Simulation summary

## Rb4Br3I [Cmmm]
PET-MAD-S 1.6 (machine-learned potential) results
lowest q = 0 optical phonon frequency ν_opt (minus sign if imaginary): 29.73 cm-1

## gamma′-Co₃Ti, -2.4% equibiaxial strain in (110)
DFT (r2SCAN) results
remark: doubtful
crystal density: 8.332 g/cm3
⟨d_NN⟩: 2.475 Å
minimum first-shell distance around Co: 2.475 Å
longest Co–X distance (X = first-shell neighbor): 2.585 Å
ε_⊥ (normal to the (110) plane): 1.928 %

## ordered Ba₀.₅Sr₀.₅O₂ [Pmmm], periodic 1/1 multilayer
DFT (r2SCAN) results
relative permittivity ε_r (electronic contribution, averaged over directions): 3.094
mean long-wavelength refractive index: 1.759

## SSeSn [P2₁/m]
evGW0@r²SCAN results
calculated bandgap: 1.70 eV
measured: SSeSn (alloy, P-3m1): band gap = 1.59 eV (nanostructure, diffuse reflectance)

## In2AlNSb2 [P3m1], at 2 GPa
DFT (LDA) results
calculated bandgap: 0.00 eV

## Pt3Ni2Au [P4/mmm], at 7.5 GPa
DFT (r2SCAN) results
electronic density of states near the Fermi level (within about 0.2 eV): 0.818 states/eV per atom
spin polarisation of the electronic states near the Fermi level: -58.08 %
largest on-site spin moment: 0.992 μ_B

## BiNa₂O₆Ta [R3], +1.6% equibiaxial strain in (10-10)
hybrid DFT (HSE06) results
calculated E_g^dir: 2.779 eV

## HfTe [P6₃mc]
DFT (r2SCAN) results
relative total energy (P-6m2 phase taken as zero): 521.5 meV/atom